First-principles data

Ag3Sb in Pmm2, No. 25, (001) in-plane biaxial strain of +1% / PET-OMAD-S (machine-learned potential) / energy relative to the unstrained cell 0.884 meV/atom / mean in-plane stress, positive in tension 0.738 GPa
GeSc2Te4, sheet, +1.6% uniaxial strain along a shortest lattice vector / HSE06 / ionization potential 5.5 eV
InAlN2 in P3m1, No. 156 / optB88-vdW / calculated band gap 0.6 eV [expt.: Al0.5In0.5N (alloy, wurtzite, P63mc): optical gap 2.56 eV (film, sputtered on sapphire, degenerate n-type 10^20-10^21 cm-3, Burstein-Moss shifted)]
LiC6 in P6/mmm, No. 191, (0001) in-plane biaxial strain of +1.5% / PET-OMAD-S (machine-learned potential) (remark: without LO-TO splitting) / highest zone-center phonon frequency 1315 cm⁻¹ [expt.: unstrained LiC6 (P6/mmm): highest zone-centre phonon 1595 cm⁻¹ (Raman)]
Li2SrSiO4 in P3_121, No. 152, under an applied pressure of 5 GPa / PBE / calculated band gap 5.1 eV
GeSi3C4 in P3m1, No. 156, ε = +1.5% along [0001], all other strain components zero / GLLB-SC / calculated smallest direct gap 4.557 eV
Au2BrI in Amm2, No. 38, (010) biaxial strain, ε∥ = +2%, ε⊥ = 0 / PBE+D3(BJ) / density of states at the Fermi level 0.087 states/eV per atom / mean in-plane stress, positive in tension 1.842 GPa
Sn in P6_3/mmc, No. 194 / vdW-DF-cx / density of states within about 0.2 eV of the Fermi level 0.039 states/eV per atom
Ru2PtNiSi8 in R3m, No. 160 / SevenNet-l3i5 (machine-learned potential) / volume 15 Å³ per atom
Ni4AgCuSn2 in Pm, No. 6 / PET-OMat-S (machine-learned potential) / volume 14 Å³ per atom
NaCdNiF6 in P-31c / PBE+U / net magnetic moment 0.0 μB per atom
PbZrO3 in P4mm, No. 99 / PBE / density 7.734 g/cm³ / lattice constant a 4.151 Å / lattice constant c 4.316 Å [expt.: PbZrO3 (Pbam): density 8.3 g/cm³]
SnCd2Te3 in I4/mmm, No. 139 / PBE / density of states within about 0.2 eV of the Fermi level 0.279 states/eV per atom
SnSi3C4 in P-43m, No. 215, -1.2% uniaxial strain parallel to [111] / PBEsol / energy relative to the unstrained cell 2.283 meV/atom / uniaxial stress, positive in tension -5.207 GPa
CoZrP2 in P4/nmm, No. 129 / PBE (remark: without LO-TO splitting) / highest zone-center phonon frequency 381 cm⁻¹
WN2 in P-6m2, +2% uniaxial strain along [1-100] / PBEsol / static dielectric constant 14